Calculated properties

1. Ge5OSe4 (space group I4/mmm): GGA-PBEsol density ρ 5.756 g/cm3, mean nearest-neighbour distance 2.501 Å, cell parameter a 3.865 Å, c lattice constant 26.85 Å, Ge-site bond distance averaged over the first neighbor shell 2.663 Å
2. CaCu3V4O12 (space group Im-3): GGA-PBE density ρ 5.289 g/cm3, mean nearest-neighbour distance 1.970 Å, cell parameter a 7.327 Å, average distance from the V site to its 6 nearest neighbors 1.925 Å; vs observed: a = 7.285 Å (diffraction)
3. tungsten(VI) oxide (WO$_{3}$) (space group Pm$\bar{3}$m), +0.5% biaxial strain in the (001) plane: GGA-PBEsol density ρ 6.945 g/cm3, mean nearest-neighbour distance 1.905 Å, shortest W–neighbor distance in the first coordination shell 1.899 Å, maximum first-shell bond length around tungsten 1.910 Å, ε$_{zz}$ (z normal to the (001) plane) -0.070 %; vs observed: unstrained WO3 (P21/c): density = 7.16 g/cm³
4. Ge2InGa3S8 (space group C222): GGA-PBE density ρ 4.322 g/cm3, mean nearest-neighbour distance 2.463 Å, cell parameter a 7.453 Å, b-axis lattice constant 10.02 Å, c lattice constant 7.468 Å, average distance from the In site to its 6 nearest neighbors 2.649 Å
5. Ge$_{2}$V$_{2}$Te$_{5}$ (space group P$\bar{3}$m1): rev-vdW-DF2 density ρ 6.343 g/cm3, mean nearest-neighbour distance 2.822 Å, cell parameter a 4.036 Å, c lattice constant 16.43 Å, average distance from the V site to its 6 nearest neighbors 2.796 Å
6. Ag$_{3}$BS$_{3}$ (space group R$\bar{3}$c): GGA-PBE density ρ 4.883 g/cm3, mean nearest-neighbour distance 2.167 Å, cell parameter a 10.54 Å, c lattice constant 18.25 Å, S-site bond distance averaged over the first neighbor shell 1.826 Å
7. H$_{2}$PbO$_{2}$ (space group Cm): GGA-PBEsol density ρ 6.874 g/cm3, mean nearest-neighbour distance 1.292 Å, cell parameter a 6.439 Å, b-axis lattice constant 11.36 Å, c lattice constant 3.936 Å, conventional unit cell angle β 125.9 °; vs observed: H2PbO2 (phase not stated): density = 5.69 g/cm³
8. IrAl (space group Pnma): r²SCAN density ρ 12.51 g/cm3, mean nearest-neighbour distance 2.533 Å, cell parameter a 6.148 Å, b-axis lattice constant 2.916 Å, c lattice constant 6.490 Å, average distance from the Al site to its 8 nearest neighbors 2.598 Å; vs observed: IrAl (Pm-3m): density = 13.709 g/cm³ (X-ray)
9. ZnCdSe$_{2}$ (space group R3m): GGA-PBEsol density ρ 5.523 g/cm3, mean nearest-neighbour distance 2.491 Å, cell parameter a 4.135 Å, c lattice constant 20.46 Å, average distance from the Zn site to its 4 nearest neighbors 2.481 Å
10. cubic strontium fluoride, +2.4% biaxial strain in the (110) plane: GGA-PBEsol density ρ 4.232 g/cm3, mean nearest-neighbour distance 2.497 Å, shortest F–neighbor distance in the first coordination shell 2.497 Å, maximum first-shell bond length around fluorine 2.545 Å, ε$_{zz}$ (z normal to the (110) plane) -2.002 %; vs observed: unstrained SrF2 (Fm-3m): density = 4.24 g/cm³ (theoretical full density)
11. Ba$_{2}$ScSbO$_{6}$ (space group P4/mmm), P4/mmm order with 67% unlike pairs: GGA-PBE density ρ 6.227 g/cm3, mean nearest-neighbour distance 2.206 Å; vs observed: Ba2ScSbO6 (tetragonal): density = 6.54 g/cm³
12. YGa$_{5}$N$_{6}$ (space group Cm): GGA-PBEsol density ρ 5.848 g/cm3, mean nearest-neighbour distance 1.962 Å, cell parameter a 12.02 Å, b-axis lattice constant 3.276 Å, c lattice constant 7.782 Å, conventional unit cell angle β 104.7 °
13. L21 ScAg$_{2}$In: GGA-PBEsol density ρ 8.377 g/cm3, mean nearest-neighbour distance 2.891 Å, cell parameter a 6.677 Å, average distance from the Sc site to its 8 nearest neighbors 2.891 Å; vs observed: a = 6.72 Å
14. Ba2ZrTiO6 (space group Fm-3m), +1% biaxial strain in the (001) plane: GGA-PBEsol density ρ 6.186 g/cm3, mean nearest-neighbour distance 2.173 Å, shortest Zr–neighbor distance in the first coordination shell 2.086 Å, maximum first-shell bond length around zirconium 2.113 Å, ε$_{zz}$ (z normal to the (001) plane) -0.592 %
15. Sn$_{4}$S$_{5}$Se$_{3}$ (space group Cm), Cm order with 54% unlike pairs: PBE+D3(BJ) density ρ 5.088 g/cm3, mean nearest-neighbour distance 2.621 Å, cell parameter a 24.44 Å, b-axis lattice constant 3.736 Å, c lattice constant 6.451 Å, conventional unit cell angle β 104.9 °
16. In5AgTe3 (space group P-62m): r²SCAN density ρ 6.512 g/cm3, mean nearest-neighbour distance 3.078 Å, cell parameter a 9.348 Å, c lattice constant 3.588 Å, In-site bond distance averaged over the first neighbor shell 3.368 Å